MS-B86bl run on tetragonal Ti₂Co₄GaAl (I4̄m2, tetragonal) finished: density of states within about 0.4 eV of the Fermi level = 0.362 states/eV per atom, spin polarisation near the Fermi level = 65.69 %, largest spin moment on one atom = 0.806 μB
r2SCAN-L run on pyrochlore Lu₂V₂O₇, spins ferromagnetic finished: density of states within about 0.4 eV of the Fermi level = 0.287 states/eV per atom, spin polarisation near the Fermi level = 99.31 %, largest spin moment on one atom = 0.990 μB; vs expt.: Lu2V2O7 (Fd-3m): ordered moment 0.95 μB (powder, for V, 5 K, SQUID saturation moment per V)
LDA run on orthorhombic Cu₅In₂ (Cccm, orthorhombic), on the lattice of Ag5In2 (remark: doubtful: a control may not isolate what it is meant to, or may not be quite as described) finished: density of states within about 0.4 eV of the Fermi level = 0.358 states/eV per atom
r2SCAN+rVV10 run on monoclinic HfTaNbWSi₂ (Cm, monoclinic) finished: density of states within about 0.4 eV of the Fermi level = 0.585 states/eV per atom
r2SCAN run on orthorhombic Ti₂RhNiAg₂Al₂ (Fmm2, orthorhombic) finished: density of states within about 0.4 eV of the Fermi level = 0.567 states/eV per atom, energy relative to the P-4m2 order = 59.16 meV/atom
LDA run on orthorhombic Ru₃Pd₃Al₅Sn (Cmm2, orthorhombic), +1% biaxial strain in the (001) plane finished: density of states within about 0.4 eV of the Fermi level = 0.259 states/eV per atom
vdW-DF3-opt2 run on orthorhombic CaPd₆Bi (Cmmm, orthorhombic), P4/mmm order finished: density of states within about 0.4 eV of the Fermi level = 0.565 states/eV per atom
PBEsol run on trigonal Sn₆Ge₅Si (P3m1, trigonal), -2.4% biaxial strain in the (0001) plane, other dimensions held finished: density of states within about 0.4 eV of the Fermi level = 0.208 states/eV per atom, mean in-plane stress, positive in tension = -3.124 GPa